When Mn$_3$Ge (P6$_3$/mmc) ((10$\bar{1}$0) in-plane biaxial strain of +1.2%) is calculated with DFT-PBE, the c-axis length is 4.229 Å, the ρ$_{calc}$ is 8.073 g/cm3, the nearest-neighbor distance averaged over all atoms is 2.477 Å, the shortest Ge–X distance (X in the first shell) is 2.543 Å, the longest Ge–neighbour distance in the first coordination sphere is 2.673 Å and the (10$\bar{1}$0) out-of-plane strain is -1.340 %. In experiments on unstrained Mn3Ge (hexagonal DO19, P63/mmc), a = 5.36, c = 4.32 Å.

When HfNb$_7$C$_2$N$_6$ (Pmm2) ((100) in-plane biaxial strain of -3.6%) is calculated with PW91, the N(E) within ~0.4 eV of E$_F$ is 0.416 states/eV per atom.

When MgCd2ZnO4 (Pm) is calculated with DFT-PBEsol, the lattice constant a is 5.278 Å, the cell parameter along the b axis is 3.408 Å, the c-axis length is 6.129 Å, the ρ$_{calc}$ is 5.701 g/cm3, the nearest-neighbor distance averaged over all atoms is 2.023 Å and the angle β between the conventional lattice vectors a and c is 90.04 °.

We ran DFT-PBE on ScOs2 (P63/mmc) (+1% uniaxial strain along [1-100]) (remark: doubtful: the k-mesh, or the interpolation on it, may be too coarse) and found that its energy difference ΔE with respect to the unstrained lattice is 1.073 meV/atom and its σ (uniaxial, tension positive) is 1.698 GPa.

We ran DFT-PBEsol on Ru3Ni (Pmmm) (-1% biaxial strain in the (001) plane) and found that its lattice constant a is 2.615 Å, its cell parameter along the b axis is 3.669 Å, its c-axis length is 5.219 Å, its ρ$_{calc}$ is 12.01 g/cm3, its nearest-neighbor distance averaged over all atoms is 2.562 Å and its shortest Ni–X distance (X in the first shell) is 2.583 Å.

We ran DFT-r2SCAN on TiZr2Ta5Si4 (Cmm2) (-3% uniaxial strain along [010]) and found that its N(E) within ~0.4 eV of E$_F$ is 0.545 states/eV per atom and its σ (uniaxial, tension positive) is -9.784 GPa.

We ran DFT-PBEsol on ordered GeS$_{0.5}$Se$_{1.5}$ (C2) and found that its lattice constant a is 8.125 Å, its cell parameter along the b axis is 9.452 Å, its c-axis length is 8.126 Å, its ρ$_{calc}$ is 4.410 g/cm3, its nearest-neighbor distance averaged over all atoms is 2.317 Å and its angle β between the conventional lattice vectors a and c is 91.09 °.

When ordered Cd$_{0.25}$Zn$_{0.75}$O (Amm2) (with the lattice vectors of MgZn$_3$O$_4$) is calculated with DFT-PBEsol, the CBM effective mass is 0.10 m_e.

We ran DFT-r2SCAN on Si$_2$CN (R$\bar{3}$m) and found that its N(E) within ~0.2 eV of E$_F$ is 0.146 states/eV per atom.

We ran PBE+D3(BJ) on 1T-hafnium disulfide (P$\bar{3}$m1) (uniaxial strain ε = +1% along [1$\bar{1}$00]) (remark: without LO-TO splitting) and found that its highest optical phonon frequency at Γ is 331 cm^-1. In the lab, unstrained HfS2 (1T, P-3m1) shows a highest zone-centre phonon of 340.2 cm⁻¹ (300 K, Raman scattering).

We ran DFT-r2SCAN on Ti$_5$C$_2$N$_3$ (R$\bar{3}$m) and found that its ρ$_{calc}$ is 5.188 g/cm3, its nearest-neighbor distance averaged over all atoms is 2.128 Å, its lattice constant a is 3.022 Å, its c-axis length is 37.07 Å and its average nearest-neighbor distance at the 6-coordinate Ti site is 2.138 Å.

We ran DFT (LDA) on PtSn4 (Ccce) (-0.75% biaxial strain in the (001) plane) and found that its lattice constant a is 6.329 Å, its cell parameter along the b axis is 11.20 Å, its c-axis length is 6.407 Å, its ρ$_{calc}$ is 9.794 g/cm3, its nearest-neighbor distance averaged over all atoms is 2.768 Å and its shortest Pt–X distance (X in the first shell) is 2.768 Å. Experimentally, PtSn4 (orthorhombic PtSn4, Ccce) has a = 6.418, b = 11.366, c = 6.384 Å (Ccce setting, diffraction refinement, on the paper's own axes).

When Ti2CoNiSi2 (P21/m) is calculated with WC, the calculated E$_{gap}$ is 0.00 eV.

When zinc-blende ZnSe (F$\bar{4}$3m) is calculated with PBE0@PBE, the calculated direct band gap is 2.863 eV. When it is measured, the band gap is 2.7 eV (p-type).

When ordered Sn$_{0.25}$Ge$_{0.75}$Te (Cm) ((001) in-plane biaxial strain of +2.4%) is calculated with SCAN, the calculated E$_{gap}$ is 0.31 eV.

When YPb$_2$ (Cmce) is calculated with r²SCAN+rVV10, the N(E) within ~0.4 eV of E$_F$ is 0.620 states/eV per atom.